First-principles data

DFT (r2SCAN) predicts that SnGe4O9 (C2) (remark: doubtful) has a hole conductivity effective mass (directional harmonic mean) of 3.088 mₑ.
PET-MAD-S 1.6 (machine-learned potential) gives Fr5HBr4 (I4/m) a V/N of 46.7 Å^3/atom.
DFT (PBEsol) predicts that HfMoS3Te (P3m1) has an electronic DOS in a window of about ±0.2 eV centered on the Fermi energy of 0.608 states/eV per atom.
DFT (PBEsol) gives Nb2AlSb3 (P-4m2) (remark: doubtful) an electron-phonon resistivity at 300 K of 36.4 uOhm cm.
hybrid DFT (HSE06) predicts that Ti2CO (R3m) has a calculated E_gap of 0.00 eV.
hybrid DFT (HSE06) predicts that RbFeO3 (R-3m) has an electronic DOS in a window of about ±0.4 eV centered on the Fermi energy of 0.296 states/eV per atom.
DFT (PBEsol) gives Sr2YAgS4 (P2/m) (in the unit cell of Sr2YAgSe4) (remark: without LO-TO splitting) a maximum zone-center phonon frequency (no LO-TO splitting) of 247 cm⁻¹.
HSE12 predicts that HfWCu (P4/nmm) has a lowest zone-center optical phonon frequency (negative if imaginary) of 76.87 cm⁻¹.
vdW-DF3-opt2 predicts that fcc gold (+2% strain applied along the [110] axis) has an electronic DOS in a window of about ±0.2 eV centered on the Fermi energy of 0.285 states/eV per atom, a ⟨v_F⟩ of 13.47 10⁵ m/s and a uniaxial stress (tension positive) of 1.403 GPa.
DD-RSH-CAM gives M'-lutetium tantalate (P2/c) ((100)-plane biaxial strain: +1.2%) a calculated min. direct gap of 7.330 eV.
TASK predicts that Ca2Zn4S5Se (P3m1) has a hole conductivity effective mass (directional harmonic mean) of 0.559 mₑ.
hybrid DFT (HSE06) predicts that NaNbSe3 (R-3) (remark: without LO-TO splitting) has a maximum zone-center phonon frequency (no LO-TO splitting) of 282 cm⁻¹.
r2SCAN+SOC predicts that ZnCo2Ga (Fm-3m) has an electronic DOS in a window of about ±0.2 eV centered on the Fermi energy of 0.441 states/eV per atom.
hybrid DFT (HSE06) gives Hf3TiO8 (C2/m) ((001)-plane biaxial strain: -0.8%) a calculated min. direct gap of 4.243 eV.
DFT (PBEsol) predicts that Ba2AuP (Fm-3m) ((111)-plane biaxial strain: -0.75%) (remark: doubtful) has a static ε_r of 37.9.
DFT (r2SCAN) predicts that Sc2Zn (I4/mmm) has a mass per unit volume of 4.119 g/cc, an average distance from each atom to its closest neighbor of 2.869 Å, a unit-cell parameter a of 3.291 Å, a cell length c of 11.56 Å and an avg. NN distance at the Sc site (12 neighbors) of 3.173 Å.
hybrid DFT (HSE06) gives SiGe (Pmma) (pressurized to 1 GPa) a calculated min. direct gap of 1.177 eV.
DFT (PBEsol) predicts that Sr4Ag (Pm-3m) (remark: without LO-TO splitting) has a maximum zone-center phonon frequency (no LO-TO splitting) of 145 cm⁻¹.
DFT (PBEsol) gives Cs3Rb5Se4 (Pm) (in the unit cell of Cs3Rb5Te4) (remark: without LO-TO splitting) a maximum zone-center phonon frequency (no LO-TO splitting) of 101 cm⁻¹.
Experiment gives unstrained Mg2PN3 (Cmc21) a volume of 10.87 Å³/atom (diffraction). r2SCAN+D3(BJ) gives Mg2PN3 (Cmc2_1) (+1% strain applied along the [001] axis) a V/N of 10.7 Å^3/atom.
DFT (r2SCAN) gives Pd9InSb2 (P-3m1) (+6.75% [0001]/[1-100] shear strain) a calculated E_gap of 0.00 eV.
DFT-LDA gives Mg2Cd3O5 (I4/mmm) (remark: doubtful: it includes the strain energy of another functional's geometry) an enthalpy of formation of -1.95 eV per atom.
r2SCAN+SOC gives NbCr2C2 (R-3m) (+1.5% strain applied along the [1-100] axis) (remark: doubtful: this method may have relaxed the cell to another structure than the given one) a uniaxial stress (tension positive) of 5.005 GPa.
hybrid DFT (HSE06) predicts that WMoAl10 (P312) has a V/N of 15.2 Å^3/atom.
DFT (r2SCAN) gives TiZnGa (P-6m2) a calculated E_gap of 0.00 eV.
AM05 gives CoRh (Amm2) (remark: doubtful: it includes the strain energy of another functional's geometry) an enthalpy of formation of 0.07 eV per atom.
hybrid DFT (HSE06) gives LaScGe2O7 (C2) a calculated min. direct gap of 5.832 eV.
HISS gives Ge6SiC (R3m) (-0.5% strain applied along the [0001] axis) a calculated E_gap of 0.00 eV.
DFT (r2SCAN) predicts that In3Al2PAs4 (R3m) has a hole conductivity effective mass (directional harmonic mean) of 0.169 mₑ.
DFT (r2SCAN) predicts that Sr2ScNbO6 (C2/m) (remark: without LO-TO splitting) has a maximum zone-center phonon frequency (no LO-TO splitting) of 819 cm⁻¹.
hybrid DFT (HSE06) gives NaLi2Se3S6 (Imm2) an electronic DOS in a window of about ±0.4 eV centered on the Fermi energy of 0.135 states/eV per atom.
vdW-DF2 predicts that ScCo2ZnGe2 (P-3m1) has a V/N of 15.7 Å^3/atom.